Within PBEsol+D3, a free-standing 2D crystal of TlGaSSe (P3m1, no. 156) (3 layers) is found to have a calculated band gap of 0.00 eV. Within LDA, the (110) surface of NbNiSi (F-43m) (7.9 Å film) is found to have a calculated band gap of 0.00 eV. HfZrGe2O8 (I-4) was studied in HSE06@PBE, where its calculated band gap equals 5.88 eV. A (100) slab of ferroelectric orthorhombic zirconium dioxide (10.4 Å film) was studied in LDA, where its calculated band gap equals 3.45 eV. When bulk ZrO2 (P21/c) is measured, the band gap is 5.5 eV. Within HSE06, ordered PbTe₀.₇₅Se₀.₂₅ (Pm3̄m, no. 221) is found to have a calculated band gap of 0.67 eV. Within LDA, a free-standing 2D crystal of TaPbPCl (P3m1, no. 156) (1 layer) is found to have a calculated band gap of 0.00 eV. HfSnSi₂O₈ (I4̄m2, no. 119) was studied in r²SCAN+rVV10, where its calculated band gap equals 3.20 eV. Within HSE06@PBE, a (112̄0) slab of ordered Cd₀.₂₅Hg₀.₂₅Zn₀.₅S (P3m1, no. 156) (6.0 Å film) is found to have a calculated band gap of 2.86 eV. A (112̄0) slab of CuPt-ordered In₀.₅Ga₀.₅P (R3m, no. 160) (8.1 Å film) was studied in PBE, where its calculated band gap equals 1.41 eV. When bulk In0.5Ga0.5P (CuPt-ordered, R3m) is measured, the band gap is 1.85 eV (298 K, ordered alloy, smallest gap observed). IrPt (C2/m, no. 12) was studied in PBE, where its calculated band gap equals 0.00 eV. The (100) surface of GeSi2 (C2/m) (11.7 Å film, hydrogen-capped) was studied in HSE06, where its calculated band gap equals 1.66 eV. Within HSE06, a free-standing 2D crystal of 1T-tin(IV) selenide (P3̄m1, no. 164) (3 layers) is found to have a calculated band gap of 1.27 eV. In the lab, bulk SnSe2 (CdI2 type (C6), P-3m1) shows a band gap of 1.0 eV (indirect). A (110) slab of zincblende indium(III) phosphide (F4̄3m, no. 216) (12.5 Å film) was studied in PBEsol, where its calculated band gap equals 1.08 eV. When bulk InP (sphalerite, F-43m) is measured, the band gap is 1.35 eV (at Γ). Within HSE06@PBE, MoSSe (P6₃mc, no. 186) is found to have a calculated band gap of 1.12 eV. When MoSSe (Janus 1H monolayer, P3m1) is measured, the optical gap is 1.75 eV (monolayer, 77 K, photoluminescence). SnGeSi (Ima2, no. 46) was studied in RPBE, where its calculated band gap equals 0.00 eV. Within HSE06@PBE, a free-standing 2D crystal of Sb₂Se₂Te (R3m, no. 160) (3 layers) is found to have a calculated band gap of 0.26 eV. Within HSE06, MgNiF₄ (Cmmm, no. 65) is found to have a calculated band gap of 6.19 eV. A (112̄0) slab of Ti₃Pt₃Ge₂Si (P3m1, no. 156) (8.4 Å film) was studied in PBEsol (remark: doubtful: the gap is so narrow that the bands may be crossed or inverted), where its calculated band gap equals 0.03 eV. A (010) slab of CoCuGeSi (Pmn2₁, no. 31) (11.3 Å film) was studied in PBE, where its calculated band gap equals 0.00 eV. Within PBE0@PBE, Cd2ZnS2Se (P3m1) is found to have a calculated band gap of 2.21 eV. Within HSE06, ordered TlGaSe₀.₅Te₁.₅ (Pma2, no. 28) is found to have a calculated band gap of 0.66 eV. Within r2SCAN, La2Si3N4O3 (P-421m) is found to have a calculated band gap of 3.36 eV. Within PBE, a (112̄0) slab of strontium nitride fluoride (R3̄m, no. 166) (5.7 Å film) (remark: doubtful: the gap is so narrow that the bands may be crossed or inverted) is found to have a calculated band gap of 0.06 eV. YGaAlN3 (Cm) was studied in HSEsol, where its calculated band gap equals 2.97 eV. A free-standing 2D crystal of BiSb₅Te₉ (Cm, no. 8) (1 layer) was studied in HSEsol, where its calculated band gap equals 1.01 eV. A free-standing 2D crystal of ordered PdPtTe₀.₅Se₁.₅S₂ was studied in HSE06@PBE, where its calculated band gap equals 2.02 eV. SnSiO4 (Pmn21) was studied in HSE06, where its calculated band gap equals 3.47 eV. CuTiCrS₄ (Imma, no. 74) was studied in PBEsol, where its calculated band gap equals 0.00 eV. Within HSE06, a (100) slab of alpha-cristobalite silicon dioxide (10.1 Å film) is found to have a calculated band gap of 3.96 eV. In experiments on bulk SiO2 (amorphous, fused silica), the band gap is 9.0 eV (298 K). Within PBE, a (100) slab of CsLiTeO₄ (I4̄, no. 82) (12.1 Å film) is found to have a calculated band gap of 2.68 eV. The (111) surface of Cs2SnI6 (Fm-3m) (6.7 Å film) was studied in r2SCAN, where its calculated band gap equals 0.88 eV. A (001) slab of wolframite indium tantalate (7.8 Å film) was studied in HSE06@PBE, where its calculated band gap equals 4.34 eV.